Crystal; Symmetry; Case; Theory; Remark; Result; experimental value
gallium monoarsenide (GaAs); -; -; DFT-LDA; -; calculated smallest direct gap 0.428 eV; band gap 1.43 eV (zincblende)
PdNi2; P-3m1, No. 164; -; r2SCAN meta-GGA; -; net magnetization 0.6 Bohr magnetons per atom; -
ordered Sn0.25Ge0.625Si0.125; I-42m, No. 121; -; PET-OMAD-S (machine-learned potential); -; mean atomic volume 25 A^3/atom; -
Cd2SeTe; P3m1; -; DFT (PBEsol); -; energy relative to the Cm phase 2.85 meV per atom; -
TiSi3O8; P3m1, No. 156; -; AM05; -; E_f -2.8 eV atom⁻¹; -
LuFe2Al10; Cmcm; -; DFT (PBE); -; "a-axis lattice constant 8.913 angstrom; lattice constant b 10.09 angstrom; unit-cell edge length c 8.935 angstrom"; -
rock-salt indium monoarsenide; -; -; DFT (PBE); -; mean atomic volume 24 A^3/atom; InAs (F-43m): volume 27.79 Å³/atom (diffraction)
Al4As3Sb; R3m; +2.4% biaxial strain in the (10-10) plane; PET-OMAD-S+D3(BJ) (machine-learned potential); -; mean atomic volume 24 A^3/atom; -
CoNiAl2; Cmcm, No. 63; -; DFT (PBE); -; net magnetization 0.1 Bohr magnetons per atom; -
titanous chloride (TiCl3); -; 2D sheet; DFT (PBEsol); -; calculated bandgap 0.0 eV; -
α-cristobalite SiO2; P41212; -; r2SCAN meta-GGA; -; "density 2.308 g/cm³; average nearest-neighbor distance ⟨d_NN⟩ 1.612 angstrom; a-axis lattice constant 4.993 angstrom; unit-cell edge length c 6.937 angstrom; smallest separation between any silicon atom and another atom 1.612 angstrom"; density 2.26 g/cm³ (cristobalite, X-ray density, phase in fly ash sintered at 1200 C, X-ray diffraction), a = 4.969, c = 6.926 Å (α-cristobalite, 303 K)
GeScSbTe4; I-4m2; -0.75% uniaxial strain along [001]; DFT (PBE); -; strain averaged over the two transverse directions 0.067 %; -
In; P63/mmc; -; PET-OMAD-S (machine-learned potential); without LO-TO splitting; highest Γ-point phonon frequency 112 1/cm; -
IrPtSi4; P4/mmm, No. 123; -; DFT (PBE); -; density of states within about 0.2 eV of the Fermi energy 0.205 states/eV per atom; -
HfSi4C5; I-4, No. 82; -; GFN1-xTB (tight binding); -; bulk modulus B 178 GPa; -
S; Pm-3m; +1% uniaxial strain along [111]; DFT (PBE); doubtful: the k-mesh, or the interpolation on it, may be too coarse; "E_strain -0.277 meV per atom; uniaxial tensile stress (negative in compression) -0.082 GPa"; -